Crystal & Space group & System & experiment & Functional & Remark & Result \\
\hline
molybdenum monoboride (MoB) & Pnma & (101) slab & - & DFT (r2SCAN) & - & surface formation energy 2.72 J m⁻² \\
scheelite scandium vanadate & - & - & ScVO4 (I41/amd): density = 3600 kg/m³ & DFT (r2SCAN) & - & crystallographic density D$_x$ 4.25 g/cm^3; formation energy ΔE$_{cp}$ relative to the most competing phases 24 meV per atom; cohesive energy of the solid 6.46 eV atom⁻¹ \\
palladium ditelluride (PdTe$_2$) & Pnnm & - & PdTe2 (P-3m1): volume = 23.90 Å³/atom (113 K, diffraction) & DFT (r2SCAN) & - & average volume per atom 25.9 Å^3/atom \\
Pd$_8$AuZn$_2$ & C2/m & - & - & DFT (r2SCAN) & - & total magnetic moment per atom 0.00 μB per atom \\
K$_4$Zn$_4$H$_6$Te$_3$ & Cmc2$_1$ & - & - & r2SCAN+rVV10 & - & crystallographic density D$_x$ 3.55 g/cm^3; formation energy ΔE$_{cp}$ relative to the most competing phases 79 meV per atom; cohesive energy of the solid 2.33 eV atom⁻¹ \\
Hg$_4$Ti$_6$Ta$_4$O$_{25}$ & P2 & - & - & r2SCAN+U & the crystal is unstable & energy required to liberate one O$_2$ molecule 1.36 eV per molecule \\
NaBaSr$_2$GaSbAsTe$_2$ & P2$_1$/c & - & - & r2SCAN+rVV10 & - & total magnetic moment per atom 0.00 μB per atom \\
AgHg$_2$BS$_4$ & Pmn2$_1$ & P substitutional on S & - & r2SCAN, against HSE06's band edges & - & depth of the donor charge transition level from the CBM 0.84 eV; deepest defect level measured from the nearest band edge 0.81 eV; acceptor transition level relative to the valence band maximum 0.81 eV; classical capture barrier 0.34 eV; acceptor-related emission peak energy 0.63 eV \\
Mg$_3$In$_2$Cl$_8$ & R-3m & - & - & r2SCAN+rVV10 & - & total magnetic moment per atom 0.00 μB per atom \\
Li$_2$LuYTe$_4$ & P2/m & - & - & r2SCAN+rVV10 & - & total magnetic moment per atom 0.00 μB per atom \\
Y$_2$Ru$_3$Ga(0001) surface & R-3m & - & - & RPBE & on (0001), next to Ru and Y & RPBE activation energy for N$_2$* dissociation 0.59 eV; RPBE dissociative adsorption energy of N$_2$ (adjacent fragments) -1.40 eV \\
InGaS2 & C2/c & - & - & hybrid DFT (HSE06) & - & calculated direct band gap 2.16 eV \\